- Zr3Li5Se8 in R-3m: r2SCAN+rVV10 ΔEf -1.53 eV/atom
- ZrSrO3 in Pnma: SCAN ΔEf -3.62 eV/atom [measured: formation enthalpy = -1768 kJ/mol (orthorhombic perovskite, powder, 298.15 K, emf third-law analysis combined with binary oxide data)]
- WC-type VN: DFT-PBEsol ΔEf -1.38 eV/atom [measured: VN (Fm-3m): formation enthalpy = -217.5 kJ/mol, or -1.127 eV/atom (298 K)]
- ZnCa in Cmcm: DFT (r2SCAN) ΔEf -0.25 eV/atom
- Bi2Sr4O in I4mm: r2SCAN0 ΔEf -1.78 eV/atom
- K2FeO4 in Pnma: r2SCANh ΔEf -1.46 eV/atom [measured: formation enthalpy = -1027 kJ/mol]
- Cu3PSe4 in I-42m: DFT (r2SCAN) ΔEf -0.20 eV/atom
- Cd2HgSeS2 in Cmc21: r2SCAN+rVV10 ΔEf -0.58 eV/atom
- GaCuGeS4 in I-4: DFT (r2SCAN) ΔEf -0.58 eV/atom
- WSrN3 in C2/m: DFT (r2SCAN) ΔEf -0.66 eV/atom
- Mn3As in Cmcm: DFT (r2SCAN) ΔEf -0.28 eV/atom
- In2Te in P-3m1: DFT (r2SCAN) ΔEf -0.28 eV/atom [measured: In2Te (phase not stated): formation enthalpy = -19 kcal/mol, or -0.275 eV/atom (298 K)]
- ZnTe in P6422: r2SCAN+rVV10 ΔEf -0.39 eV/atom [measured: ZnTe (zincblende (B3), F-43m): formation enthalpy = -120 kJ/mol (298 K)]
- Ti3HfC4 in R-3m: DFT (r2SCAN) ΔEf -0.97 eV/atom
- MgBa2B6O12 in R-3: DFT (r2SCAN) ΔEf -2.87 eV/atom
- AcN in P63mc: r2SCAN+rVV10 ΔEf -1.33 eV/atom
- beta-NaFeO2-type MgSiN2, ISPIN = 1: DFT (r2SCAN) ΔEf -1.37 eV/atom
- CuMg4 in I4/m: DFT (r2SCAN) ΔEf -0.01 eV/atom
- TaTiC2 in P4/mmm: DFT (r2SCAN) ΔEf -0.90 eV/atom
- full-Heusler PbMnRh2: DFT (r2SCAN) ΔEf -0.28 eV/atom
- Co2CaGeN in Cmcm: DFT (r2SCAN) ΔEf -0.51 eV/atom
- Heusler InHfPd2: DFT (r2SCAN) ΔEf -0.74 eV/atom
- β-brass (ZnCu): DFT (r2SCAN) ΔEf -0.11 eV/atom [measured: formation enthalpy = -0.125 eV/atom (ordered)]
- rock-salt BiY in Fm-3m: r2SCAN+rVV10 ΔEf -1.14 eV/atom [measured: formation enthalpy = -44 kcal/mol (NaCl type)]
- AlNaPH in P3m1: DFT (r2SCAN) ΔEf -0.57 eV/atom
- UGdSe4 in Imm2: DFT (r2SCAN) ΔEf -1.68 eV/atom
- S2N2 in P21/c: rev-vdW-DF2 ΔEf 0.65 eV/atom [measured: formation enthalpy = 460 kJ/mol for S4N4, or 0.596 eV/atom (monoclinic, 298 K)]
- Al4Ba in I4/mmm: DFT (r2SCAN) ΔEf -0.28 eV/atom [measured: formation enthalpy = -28 kcal/mol, or -0.243 eV/atom (298 K)]
- Os2ScSi2 in I4/mmm: DFT (r2SCAN) ΔEf -0.66 eV/atom
- orthorhombic VYO3: r2SCANh ΔEf -3.42 eV/atom
- Ti3MoRh2 in P4/mmm: DFT (r2SCAN) ΔEf -0.65 eV/atom
- Al2Pd in Fm-3m: revTPSS ΔEf -0.52 eV/atom